First-principles data

| Compound | Symmetry | System | Functional | Result | measured |
|---|---|---|---|---|---|
| V2SSe2 | P-3m1 | under 0.5 GPa | PBE+D3(BJ) | cell volume per atom 22.0 Å^3/atom | - |
| ReRh | P4/mmm | - | PET-OMAD-S (machine-learned potential) | G_VRH 183.0 GPa; polycrystalline Young's modulus (Hill) 462.1 GPa; C11 640.7 GPa; C12 137.3 GPa; C13 216.4 GPa; C33 498.7 GPa | - |
| TiO2 | P6222 | -4.5% equibiaxial strain in (11-20), other strain components zero | PBEsol | strain energy 44.87 meV per atom; mean biaxial stress (tension positive) -8.100 GPa | - |
| ZrPtS2Se2 | C2/m | (100)-plane biaxial strain: -1% | CHGNet 0.3.0+D3(BJ) (machine-learned potential) | cell volume per atom 20.2 Å^3/atom | - |
| Ag3Cu3Pb2 | Pmm2 | - | LDA | density of states N(E) averaged over approximately E_F ± 0.2 eV 0.275 states/eV per atom | - |
| anhydrite (CaSO4) | Cmcm | (100)-plane biaxial strain: -0.5% | PBEsol | CBM effective mass 0.53 m0 | - |
| tetragonal SrZrO3 | I4/mcm | - | PBEsol | cell volume per atom 13.7 Å^3/atom | SrZrO3 (Pnma): volume = 13.79 Å³/atom (diffraction) |
| ordered Mg0.4Zn0.6O | R3m | - | PBE | computed minimum direct band gap 1.197 eV | Mg0.4Zn0.6O (alloy, wurtzite, P63mc): optical gap = 4.35 eV (film, 298 K, approximate, excitonic absorption edge, barrier layers, optical transmittance) |
| InAl5N5As | P3m1 | - | LDA | density of states N(E) averaged over approximately E_F ± 0.4 eV 0.122 states/eV per atom | - |
| ordered SnCdS1.5Te0.5 | - | sheet | rev-vdW-DF2 | average nearest-neighbour interatomic distance 2.698 Å; height difference Δz between the highest and lowest atoms 8.798 Å; lattice parameter a 4.083 Å; lattice parameter b 4.100 Å; mean radius of the first coordination shell around the cadmium site 2.821 Å | - |
| MgSnO2 | Pmm2 | ordering with Pmm2 symmetry, 67% of pairs unlike | PBE+D3(BJ) | enthalpy of formation -1.82 eV per atom | - |
| Al2Cu | P-3m1 | (0001)-plane biaxial strain: +2% | WC | density of states N(E) averaged over approximately E_F ± 0.2 eV 0.240 states/eV per atom; mean biaxial stress (tension positive) 3.240 GPa | - |